Calculated properties

## InSnTe (indium tin telluride) (R$\bar{3}$m), sheet, 1-layer
HSE06+D3(BJ) results
calculated band gap: 0.86 eV

## LiAlSe2 (I-42d), (110) surface, 10.3 Å film
LAK results
calculated band gap: 3.35 eV
expt.: bulk LiAlSe2 (Pna21): band gap = 3.6 eV (powder, optical band gap)

## Sn (P43212)
BEEF-vdW results
remark: doubtful: the gap is so narrow that the bands may be crossed or inverted
calculated band gap: 0.13 eV
expt.: Sn (α): band gap = 0.0 eV (300 K, direct)

## CaMgGe (calcium magnesium germanide) (Pnma)
WC results
calculated band gap: 0.00 eV